Computed values

r²SCAN gives Al substituting for Cd (site 4 of 4) in Cd2ZnS2Se (space group P1) (1 in 8) a length of lattice vector a of 4.089 Å, a b-axis length of 7.114 Å, a unit-cell parameter c of 10.81 Å, a ⟨d_NN⟩ (dopant site, 4-fold coordination) of 2.380 Å and a ΔV/V (per-atom volumes) of -0.363 %.
rev-vdW-DF2 gives AlB8InP6Sb4 (space group Pm) a median optical transition energy of 4.572 eV and an energy relative to the composition-weighted average of InB4P3Sb2 and AlB4P3Sb2 in their R3m forms of -2.355 meV per atom.
HSE06 predicts that the (11-20) surface of YSc2Pd4Zn (space group R-3m) (9.1 Å film) (remark: doubtful: it includes the strain energy of another functional's geometry) has a surface energy σ of 1.16 J/m².
Measurements on YPo (Fm-3m) find a = 6.251 Å (X-ray diffraction). r²SCAN gives YPo (space group Fm-3m) a length of lattice vector a of 6.336 Å, a ρ_calc of 7.779 g/cm^3, a mean nearest-neighbor separation of 3.168 Å and a minimum interatomic distance of 3.168 Å.
LAK predicts that neutral Si on the Zr site in Al2C5Si2Zr2 (space group R-3m) (33-atom supercell) has a density of electronic states g(E) within roughly 0.4 eV on either side of the Fermi level of 0.141 states/eV per atom.
PET-OMat-S (machine-learned potential) predicts that Hf at the Pd position in cubic PdSe2 (sublattice concentration 1/8) has a substitutional energy of -1.34 eV.
HSE06 gives NbO4V(001) surface (space group C2/m) (t_film = 6.2 Å) a surface energy σ of 0.72 J/m².
HSE06 gives AlIn3Mo2Sc (space group Fmm2) a theoretical bandgap of 0.00 eV.
optB88-vdW predicts that the (110) surface of TaNbMo2 (space group P4/mmm) (9.0 Å film) has a density of electronic states g(E) within roughly 0.2 eV on either side of the Fermi level of 0.935 states/eV per atom.
r²SCAN gives a neutral Pt vacancy in CaPt3B (space group P-31m) (30-atom cell) a density of electronic states g(E) within roughly 0.4 eV on either side of the Fermi level of 0.309 states/eV per atom.
PBEsol predicts that Cs2SnTe4Zn2 (space group C2/m) (remark: without LO-TO splitting) has a highest phonon wavenumber at q = 0 (without LO–TO splitting) of 192 cm^-1.
SOGGA gives Ir8Ni (space group Immm) a theoretical bandgap of 0.00 eV.